Computed values

Formula & Symmetry & Case & Functional & Result & experiment \\
\hline
In₂V₂O₇ & Fd-3m, No. 227 & - & DFT-r2SCAN & volume per atom 11 Å3/atom & - \\
RbCuGaSb₂O₈ & Pm, No. 6 & - & DFT-r2SCAN & net spin moment 0.0 μB/atom & - \\
Ni2CuGa & P-3m1 & - & DFT-r2SCAN & B0 184 GPa & - \\
Gd₂GaHf₃N₃(20-1) surface & C2/m, No. 12 & - & DFT-r2SCAN & work function 3.2 eV & - \\
OsSbP & P21/c & - & DFT-HSE06 & E_f -0.3 eV per atom & - \\
Cu₂Zn₂Ge₃I₁₂ & P-1, No. 2 & - & r2SCAN+rVV10 & volume per atom 34 Å3/atom & - \\
Cs₃LuH₆ & I4/m, No. 87 & - & DFT-HSE06 & E_f -0.3 eV per atom & - \\
SrSnSe₂ & C2/m, No. 12 & - & DFT-HSE06 & theoretical electronic band gap 1.3 eV & - \\
Na3Ba2Th3F18 & Cm & (001) surface & r2SCAN+rVV10 & specific surface energy 0.6 J/m2 & - \\
AuScO₂(01-12) surface & R-3m, No. 166 & - & DFT-r2SCAN & specific surface energy 0.8 J/m2 & - \\
Ba2MnO3 & Pnma & - & DFT-r2SCAN & volume per atom 18 Å3/atom & Ba2MnO3 (Cc): volume 17.88 Å³/atom (diffraction) \\
Pt₃Au & P4/mmm, No. 123 & - & DFT-r2SCAN & mass per unit volume 20.50 g/cm³; energy above the convex hull of competing phases 12 meV/atom; E_coh 5.08 eV per atom; DOS(EF) 1.18 per eV per atom & - \\
Y₃InAs₄ & Pm-3m, No. 221 & - & DFT-r2SCAN & volume per atom 25 Å3/atom & - \\
LaMnTi₂O₆ & Pmn2₁, No. 31 & - & DFT-r2SCAN & volume per atom 11 Å3/atom & - \\
Pt₂B & P-3m1, No. 164 & - & vdW-DF-cx & net spin moment 0.0 μB/atom & - \\
Li2Sr3GeSe2 & P-3m1 & - & DFT-r2SCAN & net spin moment 0.0 μB/atom & - \\
RbHfZr₂TaN₅ & P3m1, No. 156 & - & DFT-r2SCAN & mass per unit volume 8.85 g/cm³; E_coh 6.53 eV per atom; DOS(EF) 0.179 per eV per atom & - \\
aluminium nitride & Pm-3n, No. 223 & - & DFT-r2SCAN & shear modulus of elasticity 81 GPa; elastic modulus 210 GPa & AlN (P63mc): shear modulus 131 GPa, Young's modulus 308 GPa (298 K) \\
Cs₃AsO & Cm, No. 8 & - & DFT-r2SCAN & E_f -1.0 eV per atom & - \\
Mn₂FeCo₃Si₂ & Pn-3m, No. 224 & - & DFT-r2SCAN & shear modulus of elasticity 124 GPa; elastic modulus 317 GPa & - \\
Pr2CuGe6H4 & C2/m & - & DFT-r2SCAN & E_f -0.3 eV per atom & - \\
Cu2ReBr6 & P-3 & - & DFT-HSE06 & theoretical electronic band gap 1.9 eV & - \\
NiTiF₈ & C2/c, No. 15 & - & r2SCAN+rVV10 & shear modulus of elasticity 20 GPa; elastic modulus 50 GPa & - \\
(NO2)8(IF6)(PF6)7 & Cmmm & - & HSE06+D3 & theoretical electronic band gap 3.3 eV & - \\
SnIrI₅ & P-1, No. 2 & no spin & DFT-r2SCAN & mass per unit volume 5.27 g/cm³; E_coh 2.73 eV per atom & - \\
Pd₃Au₇(001) surface & C2/m, No. 12 & slab: large & DFT-r2SCAN & E_ads(O) from r2SCAN 2.36 eV; r2SCAN-calculated adsorption energy E_ads for OOH 4.24 eV; r2SCAN adsorption energy of O relative to that of OOH -1.88 eV & - \\
baryte (barium sulphate) & - & neutral missing O atom (VO) & DFT-r2SCAN & vacancy-induced Δμ_tot 0.00 μ_B & - \\
NbV₅C₃(10-1) surface & C2/m, No. 12 & - & DFT-r2SCAN & specific surface energy 2.9 J/m2 & - \\
cupric nitrate & P-1, No. 2 & - & r2SCAN+U+rVV10 & E_f -0.4 eV per atom & Cu(NO3)2 (orthorhombic): formation enthalpy -302.9 kJ/mol, or -0.3488 eV/atom \\
rubidium metatitanate & C2/m, No. 12 & - & DFT-r2SCAN & stabilization energy due to electron self-trapping 0.72 eV; energy of the self-trapped electron level below the conduction band edge 1.70 eV; depth of the small electron polaron state localised on titanium 1.70 eV & - \\
PbLa₇Cu₁₆O₃₂ & P1, No. 1 & - & r2SCAN+U & B0 154 GPa & - \\
K₁₆CoMo₇O₃₂ & Pm, No. 6 & element: O & r2SCAN+U & energy to create one oxygen vacancy on a crystal facet -0.05 eV & - \\